Computed values

| Crystal | Space group | Theory | Atomic volume [A^3/atom] | experiment |
|---|---|---|---|---|
| Zn3S2Cl2 | Pm | r2SCAN | 22.3 | - |
| GaAlSeS2 | P-3m1 | optB86b-vdW | 21.3 | - |
| lanthanum scandium silicide (LaScSi) | P4/nmm | r2SCAN | 25.6 | - |
| bismuth magnesium titanate | I4mm | r2SCAN+rVV10 | 12.9 | - |
| La2Ni3 | Cmce | r2SCAN | 18.9 | volume = 19.68 Å³/atom (diffraction) |
| Li3OBr | Cmcm | r2SCAN | 13.8 | Li3OBr (Pm-3m): volume = 13.35 Å³/atom (diffraction) |
| Mg-Rh-Pt-Ga compound Mg4Rh3PtGa | Amm2 | r2SCAN | 15.2 | - |
| cubic antiperovskite Ba3SnO | - | r2SCAN+rVV10 | 32.1 | volume = 32.34 Å³/atom (diffraction) |